DFT results

Compound, Space group, System, observed, Theory, Remark, Result
Sn2S3Te, Ima2, "neutral O interstitial, 24-atom cell", -, PBEsol, -, density of states within about 0.4 eV of the Fermi level 0.157 states/eV per atom
rutile SnO2, P42/mnm, -, band gap 3.5 eV (approximate), PBE, -, calculated smallest direct gap 0.631 eV
hexagonal Pt2Si, -, "(10-10) face, film thickness 16.9 Å", -, r2SCAN, -, surface energy 1.58 J/m²
TiHfCN, "R3m, #160", "(11-20) face, film thickness 9.4 Å", -, r2SCAN, -, work function 3.18 eV
3R-MoTe2, R3m, "sheet, 2 layers", "MoTe2 (P63/mmc): electron affinity 4.14 eV (film, 5.6 nm, UPS valence edge combined with the Tauc gap)", rev-vdW-DF2, doubtful, electron affinity 4.01 eV
GeSi5N8, Pm, "neutral N vacancy (site 2 of 8), 28-atom cell, from the pure elements", -, PBEsol, -, formation energy 4.42 eV
La3Si3Sb, "P-6m2, #187", "Sn_Sb, 1 of 4 replaced", -, LDA, -, density of states within about 0.4 eV of the Fermi level 0.526 states/eV per atom
ordered CdS0.25Se0.25Te0.5, "R3m, #160", "neutral Te_S, 32-atom simulation cell, with respect to the elemental phases", -, PBE, doubtful: it includes the strain energy of another functional's geometry, formation energy 0.44 eV